{"compound": "ZrSeS", "space_group": "P3m1", "method": "the RPA on formation and cohesion (on r2SCAN's orbitals)", "remark": "from hcp Zr", "formation energy by the RPA [eV per atom]": -1.62}
{"compound": "Ca2In", "space_group": "Pnma", "method": "the RPA on formation and cohesion (on r2SCAN's orbitals)", "remark": "from fcc In", "formation energy by the RPA [eV per atom]": -0.36}
{"compound": "CSeY2", "space_group": "R-3m, #166", "method": "the RPA on formation and cohesion (on r2SCAN's orbitals)", "formation energy by the RPA [eV per atom]": -1.46, "cohesive energy by the RPA [eV per atom]": 5.96}
{"compound": "C2Y3", "space_group": "P-3m1, #164", "method": "the RPA on formation and cohesion (on r2SCAN's orbitals)", "formation energy by the RPA [eV per atom]": -0.45, "cohesive energy by the RPA [eV per atom]": 5.85}
{"compound": "dicobalt silicide", "space_group": "Pnma, #62", "method": "the RPA on formation and cohesion (on r2SCAN's orbitals)", "remark": "from ferromagnetic hcp Co", "formation energy by the RPA [eV per atom]": -0.287, "observed": "formation enthalpy -115 kJ/mol, or -0.399 eV/atom (298 K)"}
{"compound": "trinickel silicide", "space_group": "Pm-3m, #221", "method": "the RPA on formation and cohesion (on r2SCAN's orbitals)", "formation energy by the RPA [eV per atom]": -0.38, "cohesive energy by the RPA [eV per atom]": 4.69, "observed": "formation enthalpy -149 kJ/mol (298 K)"}
{"compound": "HgIn2Te2", "space_group": "P2_1/m, #11", "method": "the RPA on formation and cohesion (on r2SCAN's orbitals)", "remark": "from fcc In", "formation energy by the RPA [eV per atom]": -0.22}
{"compound": "Pt8Zr", "space_group": "I4/mmm, #139", "method": "the RPA on formation and cohesion (on r2SCAN's orbitals)", "remark": "from hcp Zr", "formation energy by the RPA [eV per atom]": -0.544}
{"compound": "Mg3S4Zn", "space_group": "Pmn2_1, #31", "method": "the RPA on formation and cohesion (on r2SCAN's orbitals)", "formation energy by the RPA [eV per atom]": -1.541, "cohesive energy by the RPA [eV per atom]": 3.56}
{"compound": "TiRh8", "space_group": "I4/mmm", "method": "the RPA on formation and cohesion (on r2SCAN's orbitals)", "remark": "from hcp Ti", "formation energy by the RPA [eV per atom]": -0.245}
{"compound": "cubic disodium sulfide", "method": "the RPA on formation and cohesion (on r2SCAN's orbitals)", "formation energy by the RPA [eV per atom]": -1.33, "cohesive energy by the RPA [eV per atom]": 2.91, "observed": "formation enthalpy -365 kJ/mol, or -1.26 eV/atom (298 K, thermochemical tables), cohesive energy 207.4 kcal/mol (antifluorite)"}
{"compound": "ilmenite CdSnO3", "space_group": "R-3", "method": "the RPA on formation and cohesion (on r2SCAN's orbitals)", "remark": "from white Sn", "formation energy by the RPA [eV per atom]": -1.70}